Computed values

Task: estimate the HSE06@PBE result for the CuPt-ordered In2PAs (11-20) surface (6.3 Å thick film).
Answer: valence band maximum below the vacuum level 5.37 eV

Q: What does HSE06+D3(BJ) give for the rock salt CsCl (110) surface [#225] (22.5 Å thick film)?
A: The valence band maximum below the vacuum level is 6.41 eV.
Experimentally, CsCl (Pm-3m) has an ionisation energy of 7.71 eV (photoelectric threshold).

Q: What does PBE+D3(BJ) give for an isolated sheet of MoAsI [#160] (1L) (remark: doubtful)?
A: The valence band maximum below the vacuum level is 5.63 eV.

Q: What does PBE give for an isolated sheet of GeBi2Te4 (remark: doubtful)?
A: The valence band maximum below the vacuum level is 4.50 eV.

Task: estimate the optB88-vdW result for an isolated sheet of PtSnSe4 [#10] (1L).
Answer: valence band maximum below the vacuum level 5.79 eV

Q: What does PBEsol give for the SnO2 (010) surface [#61] (9.7 Å thick film)?
A: The valence band maximum below the vacuum level is 8.16 eV.
Experiment gives SnO2 (rutile, P42/mnm) an ionisation energy of 8.5 eV.

Task: estimate the r2SCAN result for the cristobalite-like GeSe2 (110) surface [#122] (8.2 Å thick film).
Answer: valence band maximum below the vacuum level 6.31 eV

Task: estimate the PBE+D3(BJ) result for the CuPt-ordered AlInP2 (11-20) surface (10.0 Å thick film).
Answer: valence band maximum below the vacuum level 5.37 eV

Task: estimate the r2SCAN+rVV10 result for a sheet of FePTe3 [R-3] (1 layer).
Answer: valence band maximum below the vacuum level 5.13 eV

Q: What does PBE give for the AlGa2P2As (11-20) surface [#156] (3.9 Å thick film)?
A: The valence band maximum below the vacuum level is 5.62 eV.

Task: estimate the vdW-DF-cx result for a sheet of WMoTeSe3.
Answer: valence band maximum below the vacuum level 5.27 eV

Task: estimate the HSE06@PBE result for the Zn2MgSeTe2 (010) surface [#44] (8.6 Å thick film).
Answer: valence band maximum below the vacuum level 5.88 eV

Task: estimate the LDA result for the (11-20) surface of Ca3S2Se [P-6m2] (8.0 Å film).
Answer: valence band maximum below the vacuum level 4.86 eV

Task: estimate the revTPSS result for a (11-20) film of LaCuO2 (about 8 Å thick).
Answer: valence band maximum below the vacuum level 3.61 eV

Task: estimate the HSE06@PBE result for the GeSiO4 (010) surface [#14] (8.6 Å thick film).
Answer: valence band maximum below the vacuum level 9.84 eV

Task: estimate the r2SCAN+rVV10 result for an isolated sheet of SnGeS2Se2 [#6] (1L) (remark: doubtful).
Answer: valence band maximum below the vacuum level 6.09 eV